Calculated properties

r2SCAN meta-GGA gives CsLiLaRuO6 (F-43m) a density of states within about 0.2 eV of the Fermi energy of 0.542 states/eV per atom.

MACE-MPA-0+D3(BJ) (machine-learned potential) gives CuS2TaO7 (Cmcm) a frequency of the lowest Γ-point optical mode (negative values denote imaginary frequencies) of -97.12 cm⁻¹.

r2SCAN meta-GGA gives Cr2TaNbC4 (P2/m) an aggregate compressional wave velocity V_P of 7.801 km/s, a transverse sound velocity v_t of the polycrystalline aggregate of 4.777 km/s and a Debye temperature from elastic constants of 724.1 K.

r²SCAN+rVV10 gives SnSTe (P21/m) a minimum Sn–neighbor distance d_min of 2.604 Å.

GAM predicts that Sc2InO (R-3m) has a mean atomic volume of 17.4 Å³ per atom.

HSE06 hybrid DFT predicts that silver aluminum sulfide (Pna21) (-1.5% uniaxial deformation along [001]) has a distance from silver to the furthest atom in its first coordination sphere of 2.583 Å and a mean transverse strain ε_trans of 0.484 %.

r²SCAN+SOC gives Ti4CoPt (P4/mmm) a density of states within about 0.2 eV of the Fermi energy of 0.592 states/eV per atom, a largest atomic spin magnetic moment of 1.276 Bohr magnetons and a largest orbital moment magnitude on any atom of 0.038 Bohr magnetons.

HSEsol gives manganese aluminum (P4/mmm) (magnetic ordering: UUD) a density of states within about 0.4 eV of the Fermi energy of 0.369 states/eV per atom, a degree of spin polarisation around E_F of -1.02 % and a largest atomic spin magnetic moment of 3.591 Bohr magnetons. Experiment gives MnAl (τ, P4/mmm) an ordered moment of 1.94 μB (for Mn).

GGA-PBEsol predicts that Cs4Ca2Cl4IBr3 (Amm2) (+1% uniaxial strain along [010]) has an energy difference ΔE with respect to the unstrained lattice of 0.284 meV per atom and a uniaxial stress (+ tensile, − compressive) of 0.277 GPa.

HSE06 hybrid DFT predicts that Zr3Ir2RhGa3 (P-62m) has a theoretical band-gap energy of 0.00 eV.

HSEsol predicts that Y6Fe4AgAu (I4/mmm) (remark: doubtful: it relaxed to a cell whose proportions differ from the given one's by over 8%) has a density of states within about 0.4 eV of the Fermi energy of 0.574 states/eV per atom, a degree of spin polarisation around E_F of -11.01 % and a largest atomic spin magnetic moment of 3.439 Bohr magnetons.

GGA-PBEsol predicts that CuAsN2 (Fdd2) (ordered, space group I-4) has a relative energy E_rel (reference: I-42d ordering) of 0.000 meV per atom.

v2-sregTM gives MnPd2In (I4/mmm) a density of states within about 0.2 eV of the Fermi energy of 0.375 states/eV per atom, a mean magnitude of the group velocity on the Fermi surface of 5.597 10⁵ m/s, a degree of spin polarisation around E_F of -16.84 % and a largest atomic spin magnetic moment of 3.840 Bohr magnetons. In the lab, MnPd2In (Fm-3m) shows an ordered moment of 4.3 μB (powder, for Mn, neutron diffraction).

r2SCAN meta-GGA predicts that karrooite (magnesium dititanate) (Cmcm) (+1.6% biaxial (010) strain at constant perpendicular cell length) (remark: doubtful) has a CBM effective mass of 1.87 m_e.

r2SCAN meta-GGA predicts that Cu3Au-type PtNi3 has a magnetic moment of 0.71 μ_B/atom. Experiment gives it a saturation moment per atom of 0.38 μB (Cu3Au type (L1_2), ordered, annealed, ordered; extrapolated to 0 K).

PBEsol+DMFT predicts that rutile vanadium dioxide (P42/mnm) (strained +3.38% in shear between [110] and [001]) has a largest screened d-shell local moment in the paramagnetic phase of 0.674 Bohr magnetons, an instantaneous d-shell moment (maximum over sites) of 1.582 Bohr magnetons and a QP mass enhancement of 2.032.